Simulation summary

MnFe2CoNi8 (Pmm2), +0.8% biaxial strain in the (010) plane
functional: GGA-PBE
d<sub>max</sub> from Co to its first coordination shell: 2.559 Å
lattice strain perpendicular to the (010) planes: -0.851 %

K<sub>2</sub>LiLuCl<sub>6</sub> (R-3m)
functional: WC
average electron effective mass: 0.82 m₀

Sn<sub>6</sub>SiO<sub>8</sub> (P6<sub>3</sub>mc), (0001)-plane biaxial strain: -0.8%
functional: GGA-PBEsol
lattice parameter a: 7.204 Å
unit cell dimension c: 11.84 Å
ρ<sub>calc</sub>: 5.419 g/cm³
⟨d<sub>NN</sub>⟩: 1.941 Å
shortest Sn–neighbor distance in the first coordination shell: 2.069 Å
d<sub>max</sub> from Sn to its first coordination shell: 2.095 Å
lab value: unstrained Sn6SiO8 (P63mc): a = 7.374, c = 11.96 Å (diffraction)

MgLaHg<sub>2</sub> (Fm-3m), -1% uniaxial deformation along [110]
functional: GGA-PBEsol
density of states within about 0.2 eV of the Fermi energy: 0.499 states/eV per atom
average Fermi velocity: 7.094 10⁵ m/s

KSrCO<sub>3</sub>F (P-6m2), (11-20)-plane biaxial strain: +2%
functional: GGA-PBE
strain energy per atom: 2.827 meV atom⁻¹
mean in-plane stress (negative in compression): 1.548 GPa

TiFeCoPt (P4mm)
functional: PET-OMat-S (machine-learned potential)
formation enthalpy: -0.4 eV per atom

Ruddlesden–Popper Li<sub>2</sub>SrNb<sub>2</sub>O<sub>7</sub> (I4/mmm), +1.5% uniaxial deformation along [001]
functional: r2SCAN meta-GGA
calculated minimum direct band gap: 2.471 eV

In<sub>3</sub>Na<sub>5</sub>O<sub>4</sub> (Cm)
functional: MACE-MPA-0 (machine-learned potential)
formation enthalpy: -1.0 eV per atom

1T-HfSe2 (P-3m1)
functional: r2SCAN+rVV10
cell volume per atom: 25 Å3/atom

thallium arsenic selenide (R3m), using the Tl<sub>3</sub>AsS<sub>3</sub> cell parameters
functional: GGA-PBE
hole eff. mass (directional harmonic avg.): 0.284 m₀

ordered Sn<sub>0.5</sub>Ge<sub>0.5</sub>S<sub>1.5</sub>Se<sub>0.5</sub> (P3m1)
functional: PET-MAD-S 1.6+D3(BJ) (machine-learned potential)
cell volume per atom: 22 Å3/atom

ordered Zr<sub>0.5</sub>Ti<sub>0.5</sub>Se<sub>2</sub>, nanosheet, biaxial strain ε<sub>∥</sub> = -1%
functional: GGA-PBE
vacuum work function: 5.3 eV

Na<sub>2</sub>VGe<sub>3</sub>O<sub>9</sub> (P6<sub>3</sub>/m)
functional: PBE+U
lattice parameter a: 6.741 Å
unit cell dimension c: 10.43 Å

La<sub>2</sub>ZnSnO<sub>6</sub> (R-3)
functional: GGA-PBEsol
formation enthalpy: -2.6 eV per atom

wurtzite zinc sulfide (P6<sub>3</sub>mc), (10-10)-plane biaxial strain: -0.75%
functional: PBEsol+D3
average electron effective mass: 0.18 m₀
lab value: unstrained ZnS (P63mc): electron mass 0.28 m_e (experimental value quoted from Madelung's 1992 compilation)

orthorhombic magnesium silicon nitride, +2% uniaxial deformation along [100]
functional: MS2
hole eff. mass (directional harmonic avg.): 1.429 m₀